Computed values

Q: What does DFT (r2SCAN) give for Fe3Ir2Pt4Ni3 in P2/m (on the lattice of Fe3Co2Pt4Ni3)?
A: The net magnetic moment is 1.28 μB per atom.

Task: estimate the DFT (r2SCAN) result for orthorhombic PbMgLa2O5 in Immm (on the lattice of BaMgLa2O5).
Answer: mean distance to the nearest neighbour 2.290 Å and mean distance from the Pb site to its 10 nearest neighbours 3.013 Å

Q: What does DFT (PBEsol) give for rhombohedral Ag2MnTeO6 in R3?
A: The largest spin moment on one atom is 2.662 μB and the median energy of the optical transitions is 3.346 eV.

Task: estimate the HSE06+D3(BJ) result for In4Ga4Se7Te in P3m1.
Answer: theoretical smallest direct gap 0.910 eV

Task: estimate the hybrid DFT (HSE06) result for rhombohedral Nb6Ni7 in R-3m.
Answer: theoretical band gap 0.00 eV

Q: What does DFT (PBEsol) give for trigonal Mg6Co2Ag in P-3m1?
A: The lowest optical phonon at the zone centre (negative if imaginary) is 64.41 cm⁻¹.

Task: estimate the HISS+SOC result for beta-tungsten monoboride (+0.8% uniaxial strain along [010]).
Answer: volume 10.2 Å³ per atom
As measured, unstrained WB (I41/amd) has a volume of 10.27 Å³/atom (diffraction).

Q: What does rev-vdW-DF2 give for triclinic C24H20ClNO2Te2 in P-1 (remark: doubtful)?
A: The hole mass (harmonic mean over directions) is 5.758 m_e.

Task: estimate the r2SCAN+D3(BJ) result for monoclinic NbSn2Se6 in C2/m (at 1.5 GPa).
Answer: density of states within about 0.2 eV of the Fermi level 0.202 states/eV per atom

Task: estimate the HSE06+D3 result for C5H5I3Zr in P21/m (at 1.5 GPa).
Answer: theoretical smallest direct gap 3.252 eV

Q: What does DFT (PBEsol) give for orthorhombic Rb3ReO4 in Imm2?
A: The lowest optical phonon at the zone centre (negative if imaginary) is -31.38 cm⁻¹, the mean electronic relative permittivity is 3.279 and the long-wavelength refractive index (mean over directions) is 1.811.

Q: What does v2-sregTM give for tetragonal UIr2Ge2 in I4/mmm (+1% biaxial strain in the (001) plane) (remark: not the ground state)?
A: The net magnetic moment is 0.51 μB per atom.

Q: What does PET-OMat-S (machine-learned potential) give for monoclinic CrTi2HfC2N2 in Cm (Cm order with 54% unlike pairs)?
A: The energy relative to the Cm order with 29% unlike pairs is -8.154 meV/atom.

Task: estimate the hybrid DFT (HSE06) result for In3AsS3 in Cm (-1.5% biaxial strain in the (010) plane).
Answer: theoretical band gap 1.35 eV

Task: estimate the PET-MAD-S 1.6 (machine-learned potential) result for monoclinic Cd2Sn2AsSb3 in C2.
Answer: volume 33.1 Å³ per atom

Task: estimate the DFT (r2SCAN) result for Li2PbI4 in Imma.
Answer: theoretical smallest direct gap 1.549 eV